DFT results

Crystal & Space group & Case & Functional & Remark & Highest-frequency Γ mode without LO–TO splitting [cm⁻¹] & experiment \\
\hline
La$_2$PtAl$_3$ & No. 166 & - & PET-MAD-S 1.6 (machine-learned potential) & without LO-TO splitting & 290 & - \\
Y$_2$S$_2$Te & No. 164 & - & DFT (PBEsol) & without LO-TO splitting & 290 & - \\
ScHf$_3$Zr$_2$ & No. 189 & - & PET-OMat-S (machine-learned potential) & without LO-TO splitting & 210 & - \\
CoPt$_3$O$_6$ & No. 65 & at a pressure of 8 GPa & DFT (PBEsol) & not the ground state; without LO-TO splitting & 760 & - \\
La$_2$Rh$_2$Ag & No. 10 & - & PET-MAD-S 1.6 (machine-learned potential) & without LO-TO splitting & 163 & - \\
MoWSi2C4 & P3m1 & - & r2SCAN meta-GGA & without LO-TO splitting & 819 & - \\
In$_5$P$_2$As$_2$Sb & No. 8 & -0.8% uniaxial deformation along [100] & PET-OMAD-S (machine-learned potential) & without LO-TO splitting & 311 & - \\
RhCuAl$_2$ & No. 225 & - & PET-OMat-S (machine-learned potential) & without LO-TO splitting & 297 & - \\
B$_2$Cl$_3$I$_3$ & No. 6 & at a pressure of 4.5 GPa & HSE06+D3 & without LO-TO splitting & 945 & - \\
Nb$_5$Mo & No. 65 & -3.6% uniaxial deformation along [010] & HSE06 hybrid DFT & doubtful: differences from other cells or methods may come from unequal k-meshes, smearings or other settings; without LO-TO splitting & 238 & - \\
SrAg$_5$Ga & No. 119 & - & DFT (PBEsol) & without LO-TO splitting & 187 & - \\
NiCrF$_6$ & No. 148 & - & r2SCAN meta-GGA & without LO-TO splitting & 579 & - \\
MgTe & F-43m & - & PET-OMat-S (machine-learned potential) & without LO-TO splitting & 224 & MgTe (phase not stated): zone-centre TO phonon = 235 cm⁻¹ (300 K, Raman spectroscopy) \\
Sn$_2$Ge$_3$S$_2$Se$_3$ & No. 160 & -0.75% uniaxial deformation along [0001] & DFT (PBEsol) & doubtful: it relaxed to a cell whose proportions differ from the given one's by over 8%; without LO-TO splitting & 239 & - \\
Ta$_2$Co & No. 140 & (110) biaxial strain, ε = +1% & DFT (PBEsol) & without LO-TO splitting & 322 & - \\
SrLa$_2$Se$_2$F$_4$ & No. 139 & - & DFT (PBEsol) & without LO-TO splitting & 368 & - \\
Ti3Sn & Pm-3m & +1% uniaxial strain along [111] & HSEsol & without LO-TO splitting & 267 & - \\
fluorine (F) & No. 87 & at a pressure of 1 GPa & rVV10 & without LO-TO splitting & 917 & - \\
CaMg$_2$Sb$_2$ & No. 164 & - & r2SCAN meta-GGA & without LO-TO splitting & 252 & - \\
Ta$_2$WMo & No. 225 & - & EAM (force field) & without LO-TO splitting & 213 & - \\
cobalt(II) sulfide (CoS) & No. 216 & - & WC & without LO-TO splitting & 420 & - \\
silicon carbide (SiC) & No. 156 & +3% uniaxial deformation along [11-20] & Vashishta (force field) & without LO-TO splitting & 1016 & unstrained SiC (3C (zinc blende), F-43m): highest zone-centre phonon = 797.5 cm⁻¹ (292 K, FTIR reflectance) \\
CaB$_2$SiO$_6$ & No. 148 & (11-20) in-plane biaxial strain of +2%, no out-of-plane cell relaxation & r2SCAN meta-GGA & without LO-TO splitting & 1243 & - \\
VPt$_2$S$_6$ & No. 12 & - & r2SCAN+D3(BJ) & doubtful: the run may have ended in a false, metastable or unconverged electronic or spin state; without LO-TO splitting & 362 & - \\